First-principles data

We ran DFT-LDA on a nanosheet of rhombohedral gallium germanium telluride (R3̄m, #166) (N = 2 layers) and found that its ionization potential is 4.69 eV. As measured, InP (phase not stated) has an ionisation energy of 5.69 eV (photothreshold). We ran revPBE+D3(BJ) on the (101̄0) wurtzite indium monophosphide surface (10.9 Å thick) and found that its ionization potential is 5.04 eV. We ran GGA-PBE on the (112̄0) rhombohedral lithium bismuthate surface (R3̄c, #167) (10.9 Å thick) and found that its ionization potential is 7.31 eV. We ran WC on the (010) orthorhombic MgZn₃O₄ surface (Amm2, #38) (7.9 Å thick) and found that its ionization potential is 5.92 eV. As measured, the (110) surface of ZnTe (F-43m) has an ionisation energy of 5.76 eV ((110) face). When the (110) cubic zinc telluride surface (10.6 Å thick) is calculated with HSE06@PBE, the ionization potential is 5.56 eV. When a sheet of WSSe (R3m) (1 layer) is calculated with GGA-PBE (remark: doubtful), the ionization potential is 5.77 eV. We ran GGA-PBE on the (100) surface of Al3As2Sb (Imm2) (10.3 Å film) and found that its ionization potential is 5.15 eV. When a nanosheet of α-mercury(I) molybdate (1-layer) is calculated with HSE06@PBE, the ionization potential is 7.66 eV. When the (010) monoclinic In₂AlPSb₂ surface (Cm, #8) (4.4 Å thick) is calculated with GGA-PBEsol, the ionization potential is 5.13 eV. When the (001) surface of Li4PH (I41/a) (15.1 Å film) is calculated with GGA-PBEsol, the ionization potential is 3.40 eV. When the (010) orthorhombic lead zirconate titanate 50/50 surface (Amm2, #38) (16.0 Å thick) is calculated with GGA-PBEsol, the ionization potential is 5.49 eV. We ran HSE on a nanosheet of Sn₂Ge₂S₅Se₃ (remark: doubtful) and found that its ionization potential is 6.37 eV. When a nanosheet of rhombohedral BiSbTe₃ (R3m, #160) (N = 2 layers) is calculated with PBE0@PBE (remark: doubtful), the ionization potential is 5.10 eV. We ran rSCAN on a neutral missing tellurium atom (v(Te)) in a sheet of Bi₂Se₂Te (35-atom supercell) and found that its ionization potential is 5.32 eV. When the (010) surface of GaAlO3 (Cc) (5.6 Å film) is calculated with HSE06@PBE, the ionization potential is 8.41 eV. When the (001) alpha-cristobalite germanium(IV) oxide surface (P4₁2₁2, #92) (9.1 Å thick) is calculated with PBE+D3(BJ), the ionization potential is 8.06 eV. When the (100) tetragonal InAl₂PAs₂ surface (I4̄m2, #119) (10.1 Å thick) is calculated with HSE06@PBE, the ionization potential is 5.52 eV. We ran HSE03 on a nanosheet of CdI2-type platinic oxide (N = 4 layers) and found that its ionization potential is 8.06 eV. We ran GGA-PBE on the (112̄0) hexagonal diyttrium dioxide sulfide surface (5.7 Å thick) and found that its ionization potential is 4.19 eV. We ran GGA-PBE on the (010) orthorhombic ditantalum pentoxide surface (Cmmm, #65) (6.6 Å thick) and found that its ionization potential is 5.61 eV. When the (100) tetragonal Tl₂CdGeTe₄ surface (I4̄2m, #121) (4.2 Å thick) is calculated with GGA-PBEsol, the ionization potential is 5.06 eV. When the (001) monoclinic zinc tin trioxide surface (C2/m, #12) (12.0 Å thick) is calculated with GGA-PBE, the ionization potential is 7.64 eV. We ran GGA-PBE on the (010) orthorhombic LaSeBr surface (Pnma, #62) (9.0 Å thick) and found that its ionization potential is 6.32 eV. We ran PBE+D3(BJ) on a sheet of PtAsBr (P3m1) (3 layers) (remark: doubtful: the smearing may have much effect on the result) and found that its ionization potential is 5.39 eV.